Calculated properties

We ran PBEsol+D3(BJ) on carbon disulphide [Pnma] (at 1.5 GPa) (remark: without LO-TO splitting) and found that its highest phonon wavenumber at q = 0 (without LO–TO splitting) is 1532 cm^-1. Experimentally, CS2 (Cmce) at ambient pressure has a highest zone-centre phonon of 1530 cm⁻¹ (ATR infrared).
When C5H10N2NiO8 [P-1] is calculated with BEEF-vdW (remark: without LO-TO splitting), the highest phonon wavenumber at q = 0 (without LO–TO splitting) is 3571 cm^-1.
We ran MACE-MPA-0 (machine-learned potential) on BaO6Pb2Zr [P4mm] (remark: without LO-TO splitting) and found that its highest phonon wavenumber at q = 0 (without LO–TO splitting) is 678 cm^-1.
We ran rVV10 on C3H5N3O4 [Cc] (at 3 GPa) (remark: without LO-TO splitting) and found that its highest phonon wavenumber at q = 0 (without LO–TO splitting) is 3275 cm^-1. Measurements on C3H5N3O4 (Cc) at ambient pressure find a highest zone-centre phonon of 3142 cm⁻¹ (infrared).
When Al2Co2NiRu [P3m1] is calculated with DFT (LDA) (remark: doubtful; without LO-TO splitting), the highest phonon wavenumber at q = 0 (without LO–TO splitting) is 415 cm^-1.
We ran DFT-PBEsol on AcLi2NaSb2 [P-3m1] (remark: without LO-TO splitting) and found that its highest phonon wavenumber at q = 0 (without LO–TO splitting) is 336 cm^-1.
When Mo8W [I4/mmm] is calculated with PET-OMat-S (machine-learned potential) (remark: without LO-TO splitting), the highest phonon wavenumber at q = 0 (without LO–TO splitting) is 255 cm^-1.
When As4In7Sb3 [R3] is calculated with DFT-PBEsol (remark: without LO-TO splitting), the highest phonon wavenumber at q = 0 (without LO–TO splitting) is 212 cm^-1.
We ran DFT-HSE06 on Pd5S [C2/m] (remark: without LO-TO splitting) and found that its highest phonon wavenumber at q = 0 (without LO–TO splitting) is 381 cm^-1.
We ran PET-OMat-S (machine-learned potential) on AgIr2Rh3 [P3m1] (remark: without LO-TO splitting) and found that its highest phonon wavenumber at q = 0 (without LO–TO splitting) is 222 cm^-1.
When CoCu [Pm-3m] is calculated with DFT-PBEsol (remark: without LO-TO splitting), the highest phonon wavenumber at q = 0 (without LO–TO splitting) is 283 cm^-1.
When GaN3SiSn [Cc] is calculated with MACE-MPA-0 (machine-learned potential) (remark: without LO-TO splitting), the highest phonon wavenumber at q = 0 (without LO–TO splitting) is 773 cm^-1.
We ran PET-OMAD-S (machine-learned potential) on Li2CdSi [F-43m] (remark: without LO-TO splitting) and found that its highest phonon wavenumber at q = 0 (without LO–TO splitting) is 343 cm^-1.
When Nb2WSi3C6 [P3m1] is calculated with PET-OMAD-S (machine-learned potential) (remark: without LO-TO splitting), the highest phonon wavenumber at q = 0 (without LO–TO splitting) is 821 cm^-1.
We ran MACE-MPA-0 (machine-learned potential) on BaIrPtS6 [P312] (remark: without LO-TO splitting) and found that its highest phonon wavenumber at q = 0 (without LO–TO splitting) is 335 cm^-1.
When zinc nitride [R-3c] is calculated with DFT-PBEsol (remark: without LO-TO splitting), the highest phonon wavenumber at q = 0 (without LO–TO splitting) is 531 cm^-1.
We ran DFT-PBEsol on Cu3IrZn8 [Pm-3m] (remark: without LO-TO splitting) and found that its highest phonon wavenumber at q = 0 (without LO–TO splitting) is 222 cm^-1.
We ran DFT-PBEsol on C2SiV [R3m] (remark: without LO-TO splitting) and found that its highest phonon wavenumber at q = 0 (without LO–TO splitting) is 770 cm^-1.
When HfMgO6Pb2 [F-43m] is calculated with MACE-MPA-0 (machine-learned potential) (remark: without LO-TO splitting), the highest phonon wavenumber at q = 0 (without LO–TO splitting) is 803 cm^-1.
We ran EAM (force field) on CoTa6W5 [Immm] (remark: without LO-TO splitting) and found that its highest phonon wavenumber at q = 0 (without LO–TO splitting) is 208 cm^-1.
We ran MACE-MPA-0 (machine-learned potential) on BPt6Ti2 [Fm-3m] (remark: without LO-TO splitting) and found that its highest phonon wavenumber at q = 0 (without LO–TO splitting) is 618 cm^-1.
When Ca6AlGaO2 [Fm-3m] is calculated with PET-OMat-S (machine-learned potential) (remark: without LO-TO splitting), the highest phonon wavenumber at q = 0 (without LO–TO splitting) is 326 cm^-1.
When Ca2NiO6Pt [P-3m1] is calculated with DFT-PBEsol (remark: without LO-TO splitting), the highest phonon wavenumber at q = 0 (without LO–TO splitting) is 682 cm^-1.
When Ag2Ga3SnZr2 [Fmmm] is calculated with SevenNet-0 (machine-learned potential) (remark: doubtful: it relaxed to a cell whose proportions differ from the given one's by over 8%; without LO-TO splitting), the highest phonon wavenumber at q = 0 (without LO–TO splitting) is 204 cm^-1.